formula, symmetry, system, functional, remark, result, experimental value
As2GaIn, I-42d, -, PET-OMAD-S (machine-learned potential), -, volume 25 Å³/atom, -
Au5Mn, P-62m, -, HSE06 hybrid DFT, without LO-TO splitting, highest zone-center phonon 162 cm-1, -
CrFe6Mo2Si3, Immm, -, DFT (PBEsol), -, magnetic moment 0.5 μB/atom, -
BrH4N phase III, -, uniaxially strained by +1.5% along [100], PET-OMAD-S+D3(BJ) (machine-learned potential), -, volume 10 Å³/atom, unstrained BrH4N (P4/nmm): volume = 11.70 Å³/atom (diffraction)
AlCuRu2, Pmmm, -, MACE-MPA-0 (machine-learned potential), -, shear modulus (Hill average) 95.04 GPa; Young's modulus (Hill average) 248.1 GPa; Poisson's ratio (Hill average) 0.305; longitudinal speed of sound in a polycrystal 6.088 km/s; transverse speed of sound in a polycrystal 3.223 km/s; elastic Debye temperature 452.9 K, -
Be2Hg2STe3, Pmm2, under biaxial strain of -2% in the (001) plane, DFT (PBEsol), without LO-TO splitting, highest zone-center phonon 502 cm-1, -
Al2Au2Se3Te, C2, at 2 gigapascals, DFT (PBEsol), doubtful: it relaxed to a cell whose proportions differ from the given one's by over 8%, lowest optical phonon at the zone centre (negative if imaginary) 46.35 cm⁻¹; mean electronic relative permittivity 11.40; long-wavelength refractive index (mean over directions) 3.376, -
rutile-type ruthenium dioxide, -, under biaxial strain of -2.25% in the (001) plane, r2SCAN meta-GGA, -, volume 10 Å³/atom, unstrained RuO2 (P42/mnm): volume = 10.46 Å³/atom (diffraction)
ScAl4Sb2P3, P1, -, HISS, -, calculated band gap 2.1 eV, -
TaO (tantalum monoxide), P4/nmm, uniaxially strained by +2.4% along [001], PET-MAD-S 1.6 (machine-learned potential), -, volume 12 Å³/atom, unstrained TaO (Fm-3m): volume = 10.81 Å³/atom (diffraction)
AgAlHg2Se4, I-42m, -, PET-OMAD-S (machine-learned potential), -, formation energy -0.4 eV/atom, -
CdTi3, P6_3/mmc, -, r2SCAN meta-GGA, -, volume 18 Å³/atom, -